At the SevenNet-l3i5 (machine-learned potential) level, CuLaO7Ta2 (I-4m2) shows an elastic stiffness c44 of 37.56 GPa, an isotropic Poisson ratio (VRH) of 0.295, a longitudinal sound velocity vl (polycrystalline) of 4.985 km s⁻¹, a shear sound speed (polycrystalline) of 2.689 km s⁻¹ and a Debye temperature derived from elastic moduli of 374.0 K.
According to PET-OMat-S (machine-learned potential), AgCuNi4Sn2 (R-3m) (+2.25% uniaxial strain along [0001]) has a strain energy per atom of 3.525 meV atom⁻¹ and a uniaxial stress σ (positive in tension) of 3.390 GPa.
According to rVV10, Pb2SeCTe5 (P3m1) (on the lattice of Ge2SeCTe5) (remark: doubtful: the result may have an error that comes from the set-up or the analysis) has a mean radius of the first coordination shell around the lead site of 3.125 Å.
According to r2SCAN, Al2C4Cr3Ti3 (P-3m1) (on the lattice of Ti3Ta3Al2C4) has a density of states N(E) averaged over approximately EF ± 0.4 eV of 0.489 states/eV per atom, a spin polarization near the Fermi level of 36.91 % and a largest atomic spin magnetic moment of 2.100 μB.
At the PBE level, Ca2ZrNbO6 (I4/m) shows a volumetric mass density of 4.599 g/cm³, an average distance from each atom to its closest neighbor of 2.127 Å, a lattice constant a of 5.632 Å, a lattice parameter c of 8.201 Å and a mean distance between the niobium site and the 6 closest atoms of 2.027 Å.
According to PBEsol, cerussite (PbCO3) (Pnma) has an orientationally averaged effective hole mass (harmonic average) of 1.669 m0.
According to PET-OMAD-S (machine-learned potential), Rb4Se4Ti (P-43m) has a volume of 35.4 Å³ per atom.
According to MACE-MPA-0 (machine-learned potential), As2ScY (P4/mmm) has a bulk modulus of 79 GPa.
At the MACE-MPA-0 (machine-learned potential) level, Si2TaZr (R-3m) (-1% biaxial strain in the (0001) plane) (remark: without LO-TO splitting) shows a maximum zone-center phonon frequency (no LO-TO splitting) of 353 cm⁻¹.
According to r2SCAN, HfO5Ti2 (Cm) has a density of states N(E) averaged over approximately EF ± 0.4 eV of 0.332 states/eV per atom.
Measurements on unstrained Ba2LaNbO6 (C2/m) find a volume of 15.61 Å³/atom (300 K, diffraction). According to SevenNet-0 (machine-learned potential), Ba2LaNbO6 (C2/m) (-2.4% biaxial strain in the (010) plane) has a volume of 16.2 Å³ per atom.
According to r2SCAN, Al2BN6Y3 (P3m1) (on the lattice of In3Al2BN6) has an average distance from each atom to its closest neighbor of 1.870 Å and a mean distance between the yttrium site and the 4 closest atoms of 2.129 Å.
According to LDA, Al2BP3 (P3m1) has a theoretical Eg (direct) of 0.989 eV.
At the HSE06 level, an atomically thin sheet of BiSbSe3 (remark: doubtful) shows a VBM depth below vacuum of 5.96 eV.
According to BLYP, Al5N6Y (P4/mmm) has an orientationally averaged effective hole mass (harmonic average) of 0.267 m0.
At the PBEsol level, C2CsLuO6 (C2/c) (+2% uniaxial strain along [100], other dimensions held) shows a theoretical band-gap energy of 4.28 eV.
According to PET-OMat-S (machine-learned potential), ordered MgCu2S1.5Te1.5 (P3m1) has a bulk modulus of 55 GPa.
Experimentally, Cu3Se2 (P-421m) has a volume of 17.56 Å³/atom (diffraction). At the PET-OMat-S (machine-learned potential) level, Cu3Se2 (P4mm) shows a volume of 17.0 Å³ per atom.
At the PBE0 level, STeW (P-3m1) (-2.25% biaxial strain in the (0001) plane) shows a theoretical band-gap energy of 1.36 eV.
According to PBEsol, Cu3Ni (Cmmm) has a longest center-to-vertex distance in the Cu coordination polyhedron of 2.512 Å.
At the MACE-MPA-0+D3(BJ) (machine-learned potential) level, ordered Mg0.5Zn0.5Se (P3m1) shows a lowest zone-centre optic mode frequency (negative when imaginary) of 47.39 cm⁻¹.
Measurements on MnPtSb (F-43m) find a saturation moment per atom of 1.373 μB (half-Heusler, MgAgAs-type C1b, single crystal, 2 K, SQUID-VSM magnetometry). At the PBE level, MnPtSb (F-43m) shows a magnetization M of 1.34 μB/atom.
According to r2SCAN+rVV10, Al3As2P (I-4m2) has a lowest zone-centre optic mode frequency (negative when imaginary) of 91.90 cm⁻¹.
According to PBEsol, Al2CaSi2 (P-3m1) has a lowest zone-centre optic mode frequency (negative when imaginary) of 124.2 cm⁻¹.